Simulation summary

Calculations on NH4At (No. 44) (+2% (001) biaxial strain, out-of-plane dimension fixed) with r2SCAN meta-GGA yield a calculated smallest direct gap of 3.382 eV.
With SCAN, we obtain for cubic perovskite potassium tantalum oxide (+3.6% shear, axes [001] and [110]) an energy relative to the unstrained cell of 5.607 meV/atom and a shear stress of 3.938 GPa.
With DFT (PBEsol), we obtain for MoNb6Pd (No. 139) a lowest optical phonon at the zone centre (negative if imaginary) of 127.6 cm⁻¹, a resistivity from phonons at 300 K (in the basal plane) of 19.29 μΩ cm, a resistivity from phonons at 300 K (along c) of 30.72 μΩ cm, an electron-phonon coupling constant λ of 0.442 and an electrons' mean free path at 300 K of 5.726 nm.
Calculations on Sr2ZnSe2F2 (P-4m2) with HSE06 hybrid DFT yield a density of 4.937 g/cm³, a mean distance to the nearest neighbour of 2.489 Å, a lattice constant a of 4.032 Å, a lattice constant c of 9.031 Å and a mean distance from the Se site to its 2 nearest neighbours of 2.510 Å.
With HSE06 hybrid DFT, we obtain for NbCoNiAl (F-43m) (at 3 GPa) (remark: doubtful) a volume of 13.2 Å³ per atom.
Calculations on Li3SbS4 (P-43m) with HSE06 hybrid DFT yield an energy of formation of -0.93 eV per atom.
With AM05, we obtain for KMg4Bi3 (No. 123) a mean electron mass of 0.05 electron masses.
With r2SCAN meta-GGA, we obtain for TaMoSi2C4 (P3m1) (at 4 GPa) a calculated band gap of 0.00 eV.
With PET-OMat-S (machine-learned potential), we obtain for NaCl-type calcium monoselenide (ε = +1.5% along [111], all other strain components zero) an energy relative to the unstrained cell of 1.545 meV/atom and a uniaxial stress, positive in tension of 1.243 GPa.
Calculations on BePb3S2Te2 (No. 160) with AK13 yield a calculated smallest direct gap of 1.671 eV.
With DFT (PBEsol), we obtain for hcp cadmium metal (No. 194) (at 6 GPa) (remark: doubtful: the k-mesh, or the interpolation on it, may be too coarse) a resistivity at 300 K of 6.0 μΩ cm. In the lab, Cd (P63/mmc) at ambient pressure shows a resistivity of 7.27 μΩ cm (295 K, handbook value).
With PBEsol+D3, we obtain for Bi2O2Se (I4/mmm) (+3% biaxial strain in the (110) plane) a volume of 19.2 Å³ per atom. As measured, unstrained Bi2O2Se (I4/mmm) has a volume of 18.49 Å³/atom (diffraction).
Calculations on NiAu2CuSn2 (No. 71) (+1.5% [001] uniaxial strain) with HSE06 hybrid DFT yield a density of states within about 0.2 eV of the Fermi level of 0.309 states/eV per atom, an energy relative to the unstrained cell of 1.316 meV/atom and a uniaxial stress, positive in tension of 1.760 GPa.
Calculations on Ce2N2Se (No. 164) with HSE06 hybrid DFT yield a volume of 18.2 Å³ per atom.
Calculations on V3WSi2 (Fmm2) with DFT (PBEsol) yield a density of states within about 0.2 eV of the Fermi level of 1.026 states/eV per atom, a shear modulus (Hill average) of 114.0 GPa, a Young's modulus (Hill average) of 292.4 GPa, a Drude plasma energy (mean over directions) of 3.583 eV, a resistivity times mean free path, ρλ (mean over directions) of 10.00 10⁻¹⁶ Ω m² and a Poisson's ratio (Hill average) of 0.282.
Calculations on Li2LaBiSe2S2 (P2/m) with PET-MAD-S 1.6+D3(BJ) (machine-learned potential) yield an energy of formation of -1.48 eV per atom.
Calculations on HgZnTe2 (No. 122) with PET-OMAD-S (machine-learned potential) (remark: without LO-TO splitting) yield a top optical phonon of 183 cm⁻¹.
Calculations on TaAuPtNi (No. 119) (lattice parameters set to TaIrPtNi values) with r2SCAN meta-GGA yield a density of states within about 0.2 eV of the Fermi level of 0.857 states/eV per atom, a mean Fermi velocity of 2.190 10⁵ m/s, a largest spin moment on one atom of 0.000 μB, a Drude plasma energy (mean over directions) of 3.167 eV, a Drude plasma energy (in the basal plane) of 3.369 eV and a Drude plasma energy (along c) of 2.717 eV.
With r2SCAN meta-GGA, we obtain for KInCl3 (No. 146) a volume of 31.7 Å³ per atom.
Calculations on VAg2 (No. 191) with r2SCAN meta-GGA (remark: not the ground state; doubtful) yield a density of 9.260 g/cm³, a mean distance to the nearest neighbour of 2.615 Å, a lattice constant a of 4.595 Å, a lattice constant c of 2.615 Å and a mean distance from the Ag site to its 11 nearest neighbours of 2.812 Å.
Calculations on InBPSb (Pmm2) with HSE06 hybrid DFT yield a calculated band gap of 0.00 eV.
With DFT (PBEsol), we obtain for AgTaNb2W4 (No. 12) a volume of 16.4 Å³ per atom.
With HSE06 hybrid DFT, we obtain for Pd8Si3Ge (No. 107) a density of states within about 0.4 eV of the Fermi level of 0.128 states/eV per atom and an energy of mixing from Pd2Si and Pd2Ge in the P4/nmm structure of 3.055 meV/atom.
Calculations on ZnIn2ZrN4 (I-4) (on the lattice of ZnSc2ZrN4) with evGW@r2SCAN yield a calculated band gap of 2.69 eV.